Computed values

Compound; Space group; Case; Theory; Calculated electronic band gap [eV]; measured
SnCoGe; F-43m; (110) surface, 14.5 Å film; optB88-vdW; 0.00; -
Pb2Se3Tl2; C2/m; -; r2SCAN+SOC; 0.48; -
Ta5W6Mo; Immm; (001) surface, 6.8 Å film; HSE06 hybrid DFT; 0.00; -
CuPt2Y; I4/mmm; (1 0 0) surface plane, 8.2 Å slab; HSE06 hybrid DFT; 0.00; -
Co3Nb; Pmmn; -; PBEsol+DMFT; 0.00; -
CdO8Sn7; Pmm2; -; HSE06 hybrid DFT; 0.00; -
B4Mn2V; P1; -; DFT (PBEsol); 0.00; -
Ga2InLa3Rh2; Amm2; -; r2SCAN meta-GGA; 0.00; -
CuZrF6; C2/m; (100) surface, 8.6 Å film; r2SCAN+rVV10; 0.31; -
GeS3Sn; P21/c; -; r2SCAN+rVV10; 1.63; band gap = 2.23 eV
Mo9Ta2; P-1; (1 0 0) surface plane, 15.5 Å slab; HSE06 hybrid DFT; 0.00; -
Ni2PdPt; -; film, in (11-20) orientation,, roughly 8 angstroms thick; DFT (PBEsol); 0.00; -
Al2BaPo4; I422; -; r2SCANh; 1.82; -
Nb3Ni2; I4/mmm; -; HSE06 hybrid DFT; 0.00; -
GeNi3Se4; I-42m; (1 0 0) surface plane, 8.1 Å slab; HSE06 hybrid DFT; 0.00; -
CdI2; R-3m; 2D sheet, 2-layer stack; DFT-LDA; 2.33; bulk CdI2 (phase not stated): band gap = 3.1 eV (bulk)
AlBiO4; Cmmm; -; SCAN0; 2.35; -
VNiGe; P21/m; (010) surface, 4.0 Å film; HSEsol+SOC; 0.00; -
CoGeSm; Pnma; (1 0 0) surface plane, 10.9 Å slab; DFT (PBEsol); 0.00; -
FeMnS2; P-4m2; 2D sheet, 1-layer slab; DFT-LDA; 0.00; -
W3Si4; I4/mmm; (100) surface, 7.9 Å film; r2SCAN meta-GGA; 0.00; -
ordered Hg0.25Zn0.75Te; Cm; (0 1 0) surface plane, 6.5 Å slab; r2SCAN meta-GGA; 1.73; -
CaGe2LaNi4; P-6m2; (11-20) surface plane, 6.1 Å slab; HSE06 hybrid DFT; 0.00; -
S2Zr; R-3m; 2D sheet, 2-layer stack; r2SCAN+D3(BJ)-ATM; 1.41; bulk S2Zr (phase not stated): band gap = 1.7 eV (bulk)